Calculated properties

Compound, Space group, Case, Functional, Remark, Enthalpy of formation [eV/atom], measured
MgCoPtSi2, "C2/m, No. 12", 1 + 1 superlattice, SCAN, doubtful: it includes the strain energy of another functional's geometry, -0.5, -
SrLiIn2Sn, I4mm, -, r²SCAN+SOC, -, -0.5, -
CuBSeS, P-4, 2 + 2 superlattice, hybrid DFT (HSE06), -, -0.3, -
Ag8InSbBi2, "P-4m2, No. 115", 2 + 2 superlattice, AM05, doubtful: it includes the strain energy of another functional's geometry, 0.1, -
LaCo2BC, I4mm, -, DFT (r2SCAN), -, -0.3, -
Nb4FeCu, "P4/nbm, No. 125", 1 + 1 superlattice, MS-PBEl, doubtful: it includes the strain energy of another functional's geometry, 0.0, -
6R-TaS2, -, -, r²SCAN+rVV10, doubtful: it includes the strain energy of another functional's geometry, -1.3, TaS2 (hexagonal): formation enthalpy = -354 kJ/mol (298 K)
Au2ZnGeTe4, "I-4, No. 82", -, DFT (PBEsol), -, -0.1, -
ordered Sn0.5Si0.5O2, "I-4m2, No. 119", -, DFT (r2SCAN), -, -2.1, -
UAsSe, "P4/nmm, No. 129", -, DFT (LDA), doubtful: it includes the strain energy of another functional's geometry, -0.9, -
Sc4CuAuZnAl, R-3m, 2 + 2 superlattice, hybrid DFT (HSE06), -, -0.5, -
ordered Sn0.5Ge0.5SiC, "Pmm2, No. 25", 2 + 2 superlattice, DFT (PBEsol), -, 0.5, -
LiCuSiS3, "P1, No. 1", 2 + 2 superlattice, DFT (PBEsol), -, -0.8, -
RuPSe, "P2_1/c, No. 14", -, hybrid DFT (HSE06), -, -0.6, -
Ag3Sn, "I4/mmm, No. 139", -, DFT (r2SCAN), -, 0.0, "Ag3Sn (Pmmn): formation enthalpy = -18.8 kJ/mol (extrapolated from measurements at 327 to 427 K, at 298 K, by electromotive force measurements)"
Mo6AlPt, "P-4m2, No. 115", 2 + 2 superlattice, PET-MAD-S 1.6 (machine-learned potential), -, -0.2, -
GeSiC, "I-4m2, No. 119", -, hybrid DFT (HSE06), doubtful: it includes the strain energy of another functional's geometry, 0.4, -
Ti4NiPt, "P4/mmm, No. 123", 1 + 1 superlattice, hybrid DFT (HSE06), -, -0.5, -
IrPtAl2, "P-3m1, No. 164", 3 + 3 superlattice, DFT (PBEsol), -, -0.9, -
CaGeN, "P4/nmm, No. 129", -, DFT (LDA), -, -0.9, -
Y2TaNbO8, P2/c, 2 + 2 superlattice, DFT (r2SCAN), -, -3.6, -
ZrTaV4, "Pmma, No. 51", 2 + 2 superlattice, hybrid DFT (HSE06), -, 0.0, -
LaAuInGa2, "Imm2, No. 44", -, hybrid DFT (HSE06), -, -0.7, -
NbFeNi2, "P4/mmm, No. 123", -, DFT (PBEsol), -, -0.2, -
CoNiPt2, "Pmmm, No. 47", 3 + 3 superlattice, DFT (PBEsol), -, -0.1, -
Sc2Ru3Co, "R-3m, No. 166", -, DFT (r2SCAN), -, -0.4, -
ordered Sc2Zr0.5Ti0.5O, "P-6m2, No. 187", 1 + 1 superlattice, DFT (LDA), doubtful: it includes the strain energy of another functional's geometry, -1.7, -
B2 PdAl, Pm-3m, -, RPA@r²SCAN, -, -0.9, PdAl (phase not stated): formation enthalpy = -39 kcal/mol (298 K)
Pd2AgSn, Fm-3m, -, vdW-DF3-opt2, -, -0.4, -
Sc4Cu2ZnAl, R-3m, -, DFT (PBEsol), -, -0.3, -
BaMg2Sb2, "I4/mmm, No. 139", -, hybrid DFT (HSE06), -, -0.9, -
ErPdAsP, P4/nmm, -, MACE-MPA-0 (machine-learned potential), -, -1.0, -